## rhombohedral CdHgSTe(11-20) in R3m, 8.7 Å film
PBEsol results
electron affinity: 4.45 eV

## rhombohedral AlBN$_{2}$(11-20) in R3m, 8.6 Å film
PBE results
electron affinity: 2.58 eV

## orthorhombic Ga$_{3}$As$_{2}$Sb(100) in Imm2, 6.2 Å film
PBE results
ionization energy: 4.74 eV

## ZrO2 in P42/nmc
r²SCAN results
remark: doubtful: it includes the strain energy of another functional's geometry
energy of formation: -3.77 eV/atom
lab value: ZrO2 (monoclinic, P21/c): formation enthalpy = -1100.6 kJ/mol (298 K)

## rhombohedral Sc$_{2}$FeCoO$_{6}$ in R3
PBEsol+U results
net moment: 0.70 μB/atom

## Ni$_{3}$SnO$_{4}$, two-dimensional crystal
PBE results
remark: doubtful
work function: 4.41 eV

## rhombohedral PbCdSSe(11-20) in R3m, 4.2 Å film
PBE results
electron affinity: 3.37 eV

## SnPtSe4 in C2/m, sheet, 2 layers
LDA results
computed smallest direct gap: 0.688 eV

## monoclinic CaAgZn(001) in C2/m, 10.6 Å film
optB88-vdW results
work function: 2.32 eV

## zinc-blende HgSe
r2SCAN+D3(BJ) results
volume: 29.3 Å³/atom
lab value: volume = 28.07 Å³/atom (diffraction)

## Mg3ZnO4 in P4/mmm
PBE results
lattice constant a: 3.022 Å
lattice constant c: 8.537 Å

## triclinic Ca$_{2}$Be$_{4}$As$_{3}$P in P1
HSE06@PBE results
computed widest gap near the Fermi level: 1.438 eV
computed gap between filled and empty levels: 1.438 eV

## trigonal Si$_{2}$CGe in P3m1, substitutional gallium on the silicon site (GaSi) (3-fold site), 1 in 18
MACE-MPA-0 (machine-learned potential) results
remark: doubtful: it relaxed to a cell whose proportions differ from the given one's by over 8%
substitution energy: -0.19 eV

## InAlN2 in R3m
HSE06@PBE results
computed band gap: 1.93 eV
lab value: Al0.5In0.5N (alloy, wurtzite, P63mc): optical gap = 2.56 eV (film, sputtered on sapphire, degenerate n-type 10^20-10^21 cm-3, Burstein-Moss shifted)

## monoclinic SnGe$_{2}$N$_{4}$ in Cc, substitutional antimony on the germanium site (SbGe) (site 2 of 2), 1 in 8
PBE results
remark: doubtful
net spin moment of the cell: 0.110 μB
largest spin moment on one atom: 0.020 μB

## Sc2Ge2Se5 in P-3m1, sheet, 1 layer
LDA results
electron affinity: 5.21 eV